crystal & symmetry & case & method & remark & result & measured \\
\hline
NaHF2 & R-3m & -1.2% uniaxial strain along [0001] & GGA-PBEsol & - & calculated VBM–CBM gap 6.86 eV & - \\
Mo$_{3}$Si$_{5}$C$_{8}$ & P3m1 & - & PET-MAD-S 1.6 (machine-learned potential) & without LO-TO splitting & top zone-centre optical mode 839 cm^-1 & - \\
γ-Li$_{3}$PO$_{4}$ & - & biaxially strained by -3% in the (001) plane, cell otherwise fixed & PBEsol+D3 & - & calculated minimum direct band gap 6.182 eV & unstrained Li3PO4 (Pnma): optical gap 8.37 eV (single crystal, 78 K, optical absorption edge at K = 100 cm-1) \\
InCl & Cmcm & -2.4% uniaxial deformation along [010] & HSE06@PBE & - & calculated minimum direct band gap 1.529 eV & - \\
In$_{3}$Ga$_{2}$AlSb$_{6}$ & Cm & biaxial ε$_{∥}$ = -0.75%, (001) plane & GGA-PBEsol & - & distance from Al to its farthest first-shell neighbor 2.723 Å; strain along the (001) plane normal 0.449 % & - \\
SnZnSSe & - & sheet, on the lattice of SnCdSSe & HSE & doubtful & EA 4.08 eV & - \\
ZrSeTe & - & 2D form & GGA-PBEsol & - & N(E) within ~0.2 eV of E$_{F}$ 0.272 states/eV per atom & - \\
NiCr$_{2}$S$_{4}$ & Fd-3m & - & PET-OMat-S (machine-learned potential) & - & V/N 16.4 Å^3/atom & - \\